MACE-MPA-0+D3(BJ) (machine-learned potential) gives the neutral Sb vacancy in CsKAgSb in P2_1/m, monoclinic (32-atom cell, chemical potentials of the pure elements) a formation energy of 2.42 eV. PBEsol predicts that RhPt2Cu2Ni3 in C2/m, monoclinic has a formation energy from the elements of -0.04 eV atom⁻¹. r2SCAN gives the neutral In self-interstitial in In3GaP4 in I-42m, tetragonal (calculated in a cell of 32 atoms) a theoretical largest gap near EF of 0.732 eV and a theoretical E_LUMO − E_HOMO of 0.000 eV. When In0.75Ga0.25P (P63mc) is measured, the band gap is 1.6 eV (nanostructure, 10 K, photoluminescence assigned to band-to-band emission). GAM predicts that TiRu3Al2(101) surface in P4/mmm, tetragonal (film 11.4 angstroms in thickness) has a work function φ of 4.06 eV. MACE-MPA-0 (machine-learned potential) predicts that a substitutional Nb impurity at the Ta site (next to 12 Co, 1 Ta and 3 W) in Ta3WCo8 in P3m1, trigonal (substituted fraction x = 1/9) has a substitution energy E_sub of 0.21 eV. HSEsol gives Sr2Au2Al(100) surface in Fdd2, orthorhombic (film 8.1 angstroms in thickness) a theoretical band gap of 0.00 eV. HSE06 gives a substitutional Ba impurity at the Zr site in zirconium(IV) oxide in P4_2/nmc, tetragonal (substituted fraction x = 1/16) a theoretical largest gap near EF of 5.449 eV and a theoretical E_LUMO − E_HOMO of 5.449 eV. Experiment gives undoped ZrO2 (tetragonal, P42/nmc) a band gap of 5.8 eV. HSE06 predicts that Li4La3SbO8 in I4mm, tetragonal has a theoretical band gap of 1.27 eV. MACE-MPA-0 (machine-learned potential) predicts that S substituting for N (site 1 of 2) in In4N2PAs in P1 (1 in 8) has a substitution energy E_sub of -1.73 eV. LDA gives Bi2Te2Se(010) surface in P2_1/m, monoclinic (film 8.7 angstroms in thickness) an E_vac − E_CBM of 4.97 eV. HSE06 gives a substitutional Nb impurity at the Ta site in Ta2Pt9Al in P4/mmm, tetragonal (substituted fraction x = 1/4) a substitution energy E_sub of 0.26 eV. HSE06 predicts that a substitutional B impurity at the Ga site in In3GaAl2N6 in R3, rhombohedral (substituted fraction x = 1/4) has a theoretical largest gap near EF of 1.972 eV and a theoretical E_LUMO − E_HOMO of 1.972 eV. PBEsol predicts that Si substituting for Ga in PdGaO2 in P63/mmc (12.5% Si) has a density of states within about 0.4 eV of the Fermi energy of 0.228 states/eV per atom. r2SCAN+SOC predicts that La2Pd2In(100) surface in P4/mbm, tetragonal (film 11.7 angstroms in thickness) has a density of states within about 0.2 eV of the Fermi energy of 0.658 states/eV per atom. r2SCAN+SOC gives a substitutional Sb impurity at the Bi site in Zr4Bi3 in I-43d, cubic (substituted fraction x = 1/12) a density of states within about 0.4 eV of the Fermi energy of 0.730 states/eV per atom. r2SCAN predicts that neutral H in an interstitial position in Co8Pt in I4/mmm, tetragonal (platinum-rich, 27 atoms/cell) has a formation energy of 0.44 eV.